First-principles data

## Al2MoPt (space group P4/mmm), (001) in-plane biaxial strain of -1%
HSE06 results
calculated E_gap: 0.00 eV

## Li2SnGeSe3S (space group Cm), +1.6% biaxial strain in the (100) plane
PBEsol results
calculated E_gap: 1.41 eV

## HfO4Zr (space group Pmmn)
HSEsol results
calculated E_gap: 5.81 eV

## KLiO (space group Cmce), sheared by +1.5% between the [100] and [010] axes
evGW0@r2SCAN results
calculated E_gap: 5.06 eV

## wurtzite BeO, sheared by +3.6% between the [0001] and [1-100] axes
r2SCANh results
calculated E_gap: 9.35 eV
measured: unstrained BeO (P63mc): band gap 10.6 eV

## Ba2Cu3P (space group Pmm2), constrained to the Ba2Pd3P lattice
HSE06 results
calculated E_gap: 0.00 eV

## InPd3Se2Sn (space group R-3m)
HSE06 results
calculated E_gap: 0.00 eV

## MgO4Zn3 (space group R-3m)
LMBJ results
calculated E_gap: 3.64 eV
measured: Mg0.25Zn0.75O (alloy, wurtzite, P63mc): band gap 3.8 eV (film, 300 K, optical absorption)

## Cd2HgTe6Zn3 (space group P3m1)
HSE06 results
calculated E_gap: 1.24 eV

## Cd3MgSeTe3 (space group Amm2)
MN15 results
calculated E_gap: 2.53 eV

## WPd4 (space group I4/mmm)
r2SCAN results
calculated E_gap: 0.00 eV

## RhSn2 (space group I4/mcm), (110) in-plane biaxial strain of +3%
r2SCAN results
calculated E_gap: 0.00 eV
measured: unstrained RhSn2 (C16, I4/mcm): band gap 0 eV (a metal, no gap)

## CuRu4Ta3 (space group Pmmm), +4.5% uniaxial deformation along [001], cell otherwise fixed
r2SCAN+SOC results
calculated E_gap: 0.00 eV

## As3MgP (space group Pc)
TPSS results
calculated E_gap: 0.15 eV

## Ca4GeSe5 (space group I4)
HSE06 results
calculated E_gap: 2.84 eV

## Mo2N3Zr (space group P-6m2)
GAM results
calculated E_gap: 0.00 eV

## Ga3AlP2Sb2 (space group P3m1), on the lattice of Ga3AlAs2Sb2
rVV10 results
calculated E_gap: 0.00 eV

## CO2 (space group P42/mnm), at 2 GPa
AK13 results
calculated E_gap: 8.03 eV

## BaO7Te2Zn (space group Ama2), at 7.5 GPa
DD-r2SCANH results
calculated E_gap: 4.53 eV

## As2Ga5P2Sb (space group I-4m2)
SCAN results
calculated E_gap: 0.66 eV

## Pd4S (space group P-421c), +2% strain applied along the [110] axis
r2SCAN+D3(BJ) results
calculated E_gap: 0.00 eV

## BaN2Si (space group I-42d), (110) in-plane biaxial strain of +2.4%
evGW0@r2SCAN results
calculated E_gap: 3.28 eV
measured: unstrained BaN2Si (Cmce): band gap 4.1 eV (powder, diffuse reflectance)

## lonsdaleite Ge, -1% strain applied along the [1-100] axis
HSE06 results
calculated E_gap: 0.33 eV

## InZn (space group I41/amd)
HSE06 results
calculated E_gap: 0.00 eV